Computed values

Au2AgLiI8 (P-1, triclinic), neutral I-site vacancy (next to 1 Au and 2 Li), 24-site supercell, all Δμ = 0 relative to the elemental phases by PET-OMat-S+D3(BJ) (machine-learned potential) => formation energy 1.42 eV
CuCoSi2, thin (010)-oriented layer, ~11 Å thick, indexed on the ordered crystal's axes, outermost Cu replaced by Ag by DFT-r2SCAN => calculated band gap 0.00 eV
ZnAlInO4 (R3m, rhombohedral) by DFT-PBEsol => lattice constant a 3.259 Å, lattice constant c 25.66 Å, density 5.725 g/cm³, mean distance to the nearest neighbour 1.948 Å, mean distance from Al to its 5 nearest neighbours 1.882 Å
(110)-oriented α-Al surface, slab thickness = 5.7 Å by DFT-PBE (remark: doubtful: it includes the strain energy of another functional's geometry) => surface energy 0.88 J/m²; vs measured: Al (Fm-3m): mean surface energy 0.98 J/m² (crystal-vapor)
SnGeO4 (Cmmm), (100) surface, 12.9 Å film by DFT (LDA) => electron affinity 7.55 eV
(11-20)-oriented MgPbSSe surface (R3m, rhombohedral), slab thickness = 4.0 Å by DFT-PBEsol => ionization energy 5.33 eV
1T-TiLiS2 by PET-OMat-S (machine-learned potential) => volume 15.9 Å³ per atom; vs measured: volume 16.03 Å³/atom (diffraction)
Sn2GeSeTe2 (P3m1, trigonal) by HSEsol => calculated smallest direct gap 0.583 eV
(11-20)-oriented GaIn2As3 surface (P3m1, trigonal), slab thickness = 8.4 Å by DFT-PBE (remark: doubtful: it includes the strain energy of another functional's geometry) => surface energy 0.43 J/m²
Pt2LaSi2 (I4/mmm, tetragonal), neutral C interstitial defect, 25-site supercell, all Δμ = 0 relative to the elemental phases by optB86b-vdW (remark: doubtful: it includes the strain energy of another functional's geometry) => formation energy 0.63 eV
(001)-oriented TiCu4S4 surface (I-42m, tetragonal), slab thickness = 5.2 Å by PET-OMAD-S+D3(BJ) (machine-learned potential) => surface energy 0.88 J/m²
MoTaTe4 (P-6m2, hexagonal), neutral Ta-site vacancy, 24-site supercell, all Δμ = 0 relative to the elemental phases by rev-vdW-DF2 => formation energy 1.95 eV
(010)-oriented ReThB4 surface (Cmmm, orthorhombic), slab thickness = 4.8 Å by DFT-r2SCAN => mean distance to the nearest neighbour 2.035 Å, distance between the film's outermost nuclei 3.788 Å, shortest distance between two atoms 1.759 Å
InAlN2 (P3m1) by DFT-PBEsol => calculated band gap 0.54 eV; vs measured: Al0.5In0.5N (alloy, wurtzite, P63mc): optical gap 2.56 eV (film, sputtered on sapphire, degenerate n-type 10^20-10^21 cm-3, Burstein-Moss shifted)
(100)-oriented ferroelectric orthorhombic HfO2 surface, slab thickness = 10.6 Å by PET-MAD-S 1.6 (machine-learned potential) => surface energy 1.52 J/m²
ordered Al0.5Ga0.5H3 (Imma, orthorhombic) by revPBE+D3(BJ) => bulk modulus 32 GPa
(10-10)-oriented WV2C3 surface (P-62c, hexagonal), slab thickness = 4.3 Å by DFT-PBEsol => mean distance to the nearest neighbour 1.982 Å, distance between the film's outermost nuclei 2.625 Å, shortest distance between two atoms 1.926 Å
(010)-oriented ordered Si0.5Sn0.5 surface (Imm2, orthorhombic), H-terminated 7.4 Å slab by DFT-PBE => calculated smallest direct gap 0.985 eV
face-centered tetragonal In, substitutional Zn dopant, 1 out of 27 by DFT-r2SCAN (remark: doubtful: the k-mesh, or the interpolation on it, may be too coarse) => lattice constant a 3.410 Å, lattice constant c 4.453 Å
Pd2CoTi3Ge3 (Amm2, orthorhombic) by SevenNet-l3i5 (machine-learned potential) => bulk modulus 153 GPa
(010)-oriented ordered Sn0.5Si0.5O2 surface (Cmmm, orthorhombic), slab thickness = 16.1 Å by revTPSS (remark: doubtful: it includes the strain energy of another functional's geometry) => surface energy 1.29 J/m²
ordered Sc0.5In0.5N (R-3m, rhombohedral) by DFT-PBE => hole mass (harmonic mean over directions) 0.420 m_e, shear modulus (Hill average) 101.1 GPa, Young's modulus (Hill average) 255.7 GPa, elastic constant C11 359.1 GPa, elastic constant C12 104.9 GPa
Cd4SSe2Te (Pm), neutral Te-on-Se antisite (site 1 of 2), 32-atom cell, from the pure elements by MACE-MPA-0+D3(BJ) (machine-learned potential) => formation energy 0.54 eV
AlScO3 (R3, rhombohedral) by B3LYP => calculated widest gap near the Fermi level 6.644 eV, calculated gap between filled and empty levels 6.644 eV
Cd4AgCu7 (Amm2, orthorhombic) by DFT-PBE => volume 15.6 Å³ per atom
Pt2GeSi (Pmc21), (010) surface, 12.2 Å film by DFT-PBE => mean distance to the nearest neighbour 2.420 Å, distance between the film's outermost nuclei 10.69 Å, shortest distance between two atoms 2.341 Å
(100)-oriented ordered W0.5Mo0.5N surface (Imm2, orthorhombic), slab thickness = 8.6 Å by DFT-PBE => density of states within about 0.2 eV of the Fermi level 0.587 states/eV per atom
B3As2Sb (P3m1, trigonal), neutral As-site vacancy (site 1 of 2), 24-atom simulation cell by r2SCAN+rVV10 => net spin moment of the cell 1 μB, largest spin moment on one atom 0.339 μB
CoPtNi (P3m1), (11-20) surface, 6.6 Å film by DFT-PBE => mean distance to the nearest neighbour 2.431 Å, distance between the film's outermost nuclei 5.385 Å, shortest distance between two atoms 2.348 Å
(0001)-oriented SnMoSi surface (P3212, trigonal), slab thickness = 11.7 Å by vdW-DF-cx => work function 4.14 eV
Al3P2As (Imm2) by PET-MAD-S 1.6 (machine-learned potential) => volume 21.3 Å³ per atom
(10-10)-oriented WZ InP surface, slab thickness = 7.1 Å by HSE06@PBE => calculated smallest direct gap 1.904 eV; vs measured: InP (P63mc): band gap 1.42 eV (nanostructure, 300 K, photoluminescence)